Calculated properties

tetragonal copper indium chloride CuInCl₄ (No. 112) by HSE06 → calculated direct gap Eg^dir 2.87 eV
orthorhombic Ni₃(AsO₄)₂ by Boltzmann equation in r2SCAN+U (remark: without scattering by spins) → r2SCAN+U anisotropy ratio (max/min) of the lattice thermal conductivity at 300 K 1.28, smallest principal value of the r2SCAN+U lattice thermal conductivity tensor at 300 K 13.02 W m-1 K-1, average lattice thermal conductivity at 300 K from the Boltzmann transport equation with r2SCAN+U 14.84 W m-1 K-1
tetragonal Y-Cu-Sn compound Y₂Cu₂Sn (No. 127) by r²SCAN → mean atomic volume 21.0 Å³/atom
Cr3Si-type Mo₃Si by r²SCAN → compression modulus 265 GPa
orthorhombic lanthanum zinc oxide La₃ZnO (No. 63) by Meep, on r2SCAN+rVV10 → ER of the wire-grid polarizer (WGP) at 193 nm 11.3 dB, 193 nm transmittance as a wire-grid polarizer 23 %
cubic Au-Cd compound Au₃Cd (No. 221) by Ziman's formula (on r2SCAN's electron-phonon coupling, with PBEsol's spin-orbit correction) → phonon-limited TCR at 300 K (r2SCAN, including any SOC correction) 0.338 % per K
tetragonal Ag₂MgGeTe₄ (No. 121) by a photodiode's simulation (drift-diffusion, with HSE06's gap and AMSET on r2SCAN's bands) → PD bandwidth 24.59 GHz, efficiency-bandwidth product 24.59 GHz, photodiode saturation current density 1451.6 A/cm², quantum efficiency η at λ = 780 nm 100 %
V3MoO6 (R3) by HSE06 (remark: without spin-orbit coupling) → HSE06 Fermi surface complexity factor for electrons 0.8, HSE06 electron effective mass along the lightest direction 2.74 m0, effective mass m* of electrons along the axis of largest mass from the HSE06 hybrid functional 4.08 m0, smallest HSE06-calculated vertical energy difference between the electron band and the next band near the CB edge 0.64 eV, assured n-type complexity factor calculated with the HSE06 hybrid functional 0.8, assured electron density-of-states effective mass (HSE06) 2.97 m0
CdZn2Te3 (Cc) by Boltzmann equation in r2SCAN → wave-like tunneling fraction of the lattice thermal conductivity at 300 K from the Boltzmann transport equation with r2SCAN 2.00 %, lattice thermal conductivity anisotropy ratio κ_max/κ_min at 300 K (BTE, r2SCAN) 1.13, lowest directional κL at 300 K (r2SCAN, phonon BTE) 5.60 W m-1 K-1, mean phonon Γ/ω at 300 K (r2SCAN BTE) 1.19 %, κl,avg (300 K, phonon BTE, r2SCAN) 5.98 W m-1 K-1, r2SCAN orientationally averaged lattice thermal conductivity κ_lat for 50 nm grains at 300 K 2 W m-1 K-1
β-NaFeO2-type ZnGeN₂ by r2SCAN with independent particles and HSE06's gap → constringence 23.8, polarization anisotropy of the absorption onset 0.07 eV, IPA optical dielectric constant 4.99, maximum theoretical power conversion efficiency (PCE) of a solar absorber layer 500 nm thick 2.1 %, absorption coefficient at 589 nm 0.00 per μm
cubic scandium carbide Sc₄C₃ (No. 220) by HSE06 → calculated direct gap Eg^dir 1.03 eV, calculated density 3.85 g cm⁻³, E_compound − E_competing phases -39 meV atom⁻¹
rhombohedral indium titanium nitride InTiN₂ (No. 166) by PBEsol → compression modulus 200 GPa
orthorhombic strontium lanthanum aluminum oxide SrLaAl₃O₇ (No. 35) by r²SCAN → shear modulus 59 GPa, Young's modulus E 151 GPa
rhombohedral AuSiP (No. 160) by HSE06+D3 → calculated band gap 1.31 eV
MgHgSn2As4 (I-4) by r2SCAN+rVV10 → largest principal value of the r2SCAN BTE lattice thermal conductivity tensor at 300 K 2.50 W m-1 K-1
GdScO3 (Pnma) by r2SCAN, with HSE06's ε∞ → highest optical phonon frequency for q → 0 including the nonanalytic term 697 cm^-1
orthorhombic V-Fe-Al compound VFe₁₄Al (No. 65), (111) surface plane by r²SCAN → E_surf 2.46 J m-2
tetragonal CdIn₂SiAs₄ (No. 121) by derived from AMSET without the carriers' screening of phonons (r2SCAN's bands fitted to HSE06's, with spin-orbit coupling), and from the phonons' Boltzmann equation (r2SCAN+rVV10) → ZT_max (p-type, T = 600 K, κph scaled from 300 K) 0.355
monoclinic tin selenide Sn₅Se₇ (No. 12) by r2SCAN+rVV10 → compression modulus 36 GPa
TiVP (Pnma) by PBEsol → smallest principal value of the phonon-limited resistivity tensor at 300 K 29.32 μΩ-cm, resistivity anisotropy ρ_max/ρ_min 1.38, electron-phonon resistivity at 77 K in the Ziman approximation 2.22 μΩ-cm, temperature coefficient of the phonon-limited resistivity at 300 K 0.422 % per K, Drude relaxation time at 300 K 17.5 fs, plasma frequency (PBEsol) 2.90 eV
fcc La (No. 225), (331) surface plane by r²SCAN → E_surf 0.80 J m-2
eta-Mn₃N₂, (112) surface plane by r²SCAN → work function Φ 3.85 eV
D024 TiPd3 (P63/mmc) by r²SCAN → mean atomic volume 14.8 Å³/atom [experiment: TiPd3 (Pm-3m): volume 13.94 Å³/atom (diffraction)]
Cu6ZnGe (P-6m2) by r²SCAN → calculated density 8.91 g cm⁻³, E_compound − E_competing phases 10 meV atom⁻¹, cohesive energy (E_coh) 3.62 eV/atom, D(EF) 0.29 per eV per atom